First-principles data

At the r²SCAN level, NaInSe2 (R-3m) shows a calculated least direct gap of 1.71 eV.
According to LDA, zircon-type CeVO4 has a spin moment of Ce of 0.65 μB.
According to MS2, Fe2SiO4 olivine has an isotropic shear modulus of 94.7 GPa, an isotropic Young's modulus of 243 GPa, an isotropic Poisson's ratio of 0.283, an elastic constant C11 of 280 GPa, an elastic constant C12 of 123 GPa and an elastic constant C13 of 134 GPa. In the lab, Fe2SiO4 (Pnma) shows a shear modulus of 50 GPa (fayalite), a Young's modulus of 141 GPa (296 K, from the bulk modulus and Poisson's ratio measured by Chung) and a Poisson's ratio of 0.336 (olivine, single crystal, 298 K, Hill average of single-crystal constants, resonance).
At the r²SCAN level, corundum-type Mg4Ta2O9 shows a volume of 11 Å³/atom. As measured, it has a volume of 10.82 Å³/atom (diffraction).
According to r²SCAN+D3, CuNb3O8 (P21/c) has a volume of 11 Å³/atom. As measured, it has a volume of 11.67 Å³/atom (diffraction).
At the r²SCAN level, Co2MnSn (Fm-3m) shows a lattice constant a of 5.951 Å. When Co2MnSn (Fm-3m) is measured, a = 5.984 Å (L2_1 Heusler).
According to r²SCAN+D4, tetragonal Nb5Ge3 has a formation energy of -0.6 eV/atom.
At the GGA-PBEsol level, Be4B (P4/nmm) shows a lattice constant a of 3.337 Å and a lattice constant c of 6.978 Å. Experimentally, Be4B (P4/nmm) has a = 3.369, c = 7.05 Å (diffraction).
According to MS2, Cu3Mg(OH)6Cl2 (P-3m1) has a volume of 11 Å³/atom. As measured, it has a volume of 10.88 Å³/atom (293 K, diffraction).
At the PBE+D3 level, Mn7SiO12 (I41/acd) (remark: D3 may have made this false) shows a spin moment of Mn of 3.90 μB.
At the B3LYP level, orthorhombic perovskite SmScO3 shows a static dielectric constant of 25. As measured, SmScO3 (Pnma) has a static permittivity of 24 (capacitance at room temperature).
At the r²SCAN+rVV10 level, Pb (Fm-3m) shows a longitudinal speed of sound of 2.37 km/s, a transverse speed of sound of 1.02 km/s and a Debye temperature of 108 K. In the lab, it shows a longitudinal speed of sound of 2.2 km/s (approximate), a transverse speed of sound of 0.7 km/s (isotropic) and a Debye temperature of 88 K (fcc).
According to optB86b-vdW, UB2 (P6/mmm) has a formation energy of -0.6 eV/atom. Experiment gives UB2 (P6/mmm) a formation enthalpy of -164.43 kJ/mol (298 K).
According to r²SCAN0, monoclinic NiP2 has a calculated least direct gap of 2.33 eV. In experiments on it, the optical gap is 0.73 eV (300 K, direct).
At the r²SCAN+rVV10, harmonic level, monoclinic GaTe (C2/m) shows a highest phonon at Γ with LO-TO splitting of 285 cm⁻¹.
According to B3LYP, B2 YRh has a volume of 21 Å³/atom. In the lab, it shows a volume of 19.77 Å³/atom (diffraction).
According to r²SCAN+U, FeV2O4 (Fd-3m) has a spin moment of Fe of 3.32 μB and a spin moment of V of 1.53 μB. Measurements on it find an ordered moment of 0.85 μB (spinel, for V).
At the GGA-PBE level, Ba2V2Te2O11 (P21/m) shows a volume of 17 Å³/atom. Experiment gives it a volume of 16.18 Å³/atom (293 K, diffraction).
According to revPBE+D3, rock-salt AgBr has a highest phonon at Γ with LO-TO splitting of 132 cm⁻¹ and a LO phonon at Γ of 132 cm⁻¹. Measurements on AgBr (Fm-3m) find a zone-centre LO phonon of 138 cm⁻¹ (NaCl type).
At the HLE17 level, olivine-type Cd2GeO4 (Pnma) (on the r2SCAN structure) shows a calculated band gap of 2.4 eV. Measurements on Cd2GeO4 (Pnma) find a band gap of 3.15 eV (powder, photoelectrolysis spectra).
According to vdW-DF3-opt2, η-TiNi3 has a lattice constant a of 5.066 Å and a lattice constant c of 8.264 Å. In the lab, it shows a = 5.093, c = 8.32 Å (DO24).
According to LDA, CsCu2I3 (Cmcm) has a calculated band gap of 1.9 eV.
According to optB86b-vdW, cubic RbBH4 (F-43m) has a volume of 14 Å³/atom.
At the MS2 level, Ag5IO6 (R-3c) shows a lattice constant a of 5.852 Å and a lattice constant c of 32.754 Å. In the lab, it shows a = 5.937, c = 32.147 Å (diffraction).
At the RPBE level, hcp Y (P63/mmc) shows a volume of 34 Å³/atom. Measurements on Y (P63/mmc) find a volume of 33.01 Å³/atom (diffraction).
According to GGA-PBEsol, NbSbO4 (Pna21) has a calculated band gap of 2.6 eV. When NbSbO4 (Pna21) is measured, the band gap is 3.12 eV (powder).
At the B3LYP level, Fe2GeO4 (Fd-3m) shows a calculated least direct gap of 2.45 eV. Measurements on it find an optical gap of 2.3 eV (spinel, single crystal, approximate, optical absorption edge).
According to vdW-DF-cx, beta′-CuZn has a volume of 12 Å³/atom. In the lab, it shows a volume of 12.77 Å³/atom (diffraction).
At the HSE level, Tl3VS4 (I-43m) shows a formation energy of -0.7 eV/atom.
At the HSE06, corrected for spin-orbit coupling level, AgVO2(IO3)2 (Pccn) shows a formation energy of -0.8 eV/atom.
According to rev-vdW-DF2, gamma-WO3 has a lattice constant a of 7.483 Å, a lattice constant b of 7.423 Å, a lattice constant c of 10.557 Å and a cell angle β of 133.77 degrees. Measurements on WO3 (P21/c) find a = 7.297, b = 7.528, c = 7.68 Å (monoclinic, powder, P21/n setting, XRD Rietveld refinement, on the paper's own axes).
At the r²SCAN level, PrFe4P12 (Im-3) shows a volume of 14 Å³/atom. When it is measured, the volume is 14.03 Å³/atom (diffraction).